Computed values

Within rVV10, a neutral Se vacancy (site 1 of 3) in Hf4S5Se3 (P3m1) (36-atom cell, from the pure elements) is found to have an E_f of 3.40 eV.
The (100) surface of NbNi8 (I4/mmm) (11.2 Å film) was studied in DFT-HSE06, where its near-Fermi-level density of states (DOS, window half-width ≈ 0.2 eV) equals 0.237 states/eV per atom, its spin polarisation in the vicinity of the Fermi level equals 19.32 % and its largest on-site spin moment equals 0.938 μ_B.
Within DFT (LDA), a neutral In vacancy in La2Sc2In2O (I4/mmm) (35-atom cell, from the pure elements) (remark: doubtful: it includes the strain energy of another functional's geometry) is found to have an E_f of 2.98 eV.
Within DFT-r2SCAN, a substitutional Cr impurity at the Fe site (Cr_{Fe}) in yttrium iron iridium phosphide Y2FeIr4P3 (P-4m2) (on 1 of 4 sublattice sites) is found to have a cell parameter a of 4.031 Å, a c lattice constant of 9.876 Å, a ⟨d_NN⟩ (dopant site, 4-fold coordination) of 2.393 Å and a ΔV/V (per-atom volumes) of -0.031 %.
A neutral Ru vacancy (14-fold site) in Ru2RhNi2Al5 (P4mm) (40-atom cell, from the pure elements) was studied in MACE-MPA-0 (machine-learned potential), where its E_f equals 1.33 eV.
When undoped Cu2CdSiS4 (Pmn21) is measured, the band gap is 2.52 eV (powder, UV/Vis/NIR diffuse reflectance). Within DFT (LDA), a substitutional Ga impurity at the Si site (Ga_{Si}) in Cu2CdSiS4 (Pmn21) (on 1 of 4 sublattice sites) is found to have a theoretical largest energy gap near the Fermi level of 0.913 eV and a theoretical occupied-unoccupied gap of 0.000 eV.
Within SevenNet-l3i5 (machine-learned potential), the (001) surface plane of Ti-Co compound Ti2Co (I4/mmm) (9.5 Å thick film) is found to have a surface energy per unit area of 1.32 J m-2.
Sr substituting for Ca in CaPd6Bi (P4/mmm) (1 in 4) was studied in DFT-HSE06, where its energy of substitution equals 0.57 eV.
A substitutional Si impurity at the N site (Si_{N}) in K2N2F (P-1) (on 1 of 14 sublattice sites) was studied in DFT-HSE06 (remark: doubtful: the cell isn't fully relaxed), where its near-Fermi-level density of states (DOS, window half-width ≈ 0.4 eV) equals 0.249 states/eV per atom.
A neutral C vacancy (site 3 of 4) in Hf2Zr5C7 (R-3m) (42-atom cell, from the pure elements) was studied in MACE-MPA-0 (machine-learned potential), where its E_f equals 1.07 eV.
Within WC, a substitutional Zn impurity at the Cu site (Zn_{Cu}) in rhodium copper selenide RhCuSe4 (P2/m) (on 1 of 4 sublattice sites) (remark: doubtful: it includes the strain energy of another functional's geometry) is found to have an energy of substitution of -0.53 eV.
In the lab, CdSe0.8Te0.2 (alloy, P63mc) shows a band gap of 1.56 eV (film, optical absorption). Within DFT-PBEsol, the (100) surface plane of ordered CdSe0.8Te0.2 (I-4) (9.7 Å thick film) is found to have a theoretical minimum direct band gap of 1.061 eV.
Within G0W0+BSE, ordered Rb0.75K0.25Cl2 (P1) is found to have a binding energy of the lowest Q = 0 exciton of 2.514 eV, an optical gap (lowest bright exciton) of 4.341 eV and a refractive index n at 589 nm with electron-hole interaction of 1.855.
NaAg3ZrSe2S2 (Cmm2) was studied in DFT-HSE06, where its θ_D from elastic constants equals 186.1 K.
A substitutional In impurity at the Sn site (In_{Sn}) (next to 4 S and 2 Se) in ZrSnS3Se (C2/m) (on 1 of 4 sublattice sites) was studied in mBEEF (remark: doubtful: it includes the strain energy of another functional's geometry), where its energy of substitution equals 0.52 eV.
Al2Ga4P5As (P1) was studied in PET-OMAD-S (machine-learned potential), where its isotropic shear modulus μ (Hill approximation) equals 42.81 GPa, its Hill-averaged Young's modulus equals 108.3 GPa, its maximum zone-centre vibrational frequency of the computational cell equals 431.9 cm⁻¹, its Ga6P5As–Al6P5As mixing energy (C2 endmembers as reference) equals 4.842 meV/atom, its Poisson's ratio from the Hill-averaged bulk and shear moduli equals 0.265 and its estimated Vickers hardness (empirical correlation) equals 6.465 GPa.
Within DFT (LDA), the (0001) surface of hexagonal K3Bi (P63/mmc) (10.9 Å film) is found to have an E_vac − E_CBM of 1.49 eV.
A substitutional Ga impurity at the Hg site (Ga_{Hg}) in magnesium mercury sulfide MgHg2S3 (Imm2) (on 1 of 10 sublattice sites) was studied in DFT (LDA), where its energy of substitution equals -0.26 eV.
The (101) surface plane of Cs-Ga compound Cs2Ga3 (I4/mmm) (11.6 Å thick film) was studied in WC (remark: doubtful: it includes the strain energy of another functional's geometry), where its surface energy per unit area equals 0.16 J m-2.
Within r2SCAN+rVV10, the (100) surface plane of yttrium nickel silicide Y3Ni2Si2 (Immm) (4.0 Å thick film) is found to have a surface energy per unit area of 1.68 J m-2.
the beryllium zinc mercury telluride BeZn2Hg2Te5 (Pm) was studied in WC, where its directional harmonic mean hole mass ⟨1/m_h*⟩⁻¹ equals 0.085 m_0.
The (110) surface plane of Hf-Pt-Au compound HfPt2Au (P4/mmm) (12.2 Å thick film) was studied in DFT-r2SCAN, where its near-Fermi-level density of states (DOS, window half-width ≈ 0.2 eV) equals 0.327 states/eV per atom.
Within DFT-PBEsol, the potassium lithium rhodium hydride K2LiRhH6 (Fm-3m) is found to have an effective mass of electrons of 0.62 m_0.
Within DFT-r2SCAN, Li2NbVSe4 (P-6m2) (remark: doubtful: it includes the strain energy of another functional's geometry) is found to have a ΔH_f of -1.15 eV per atom.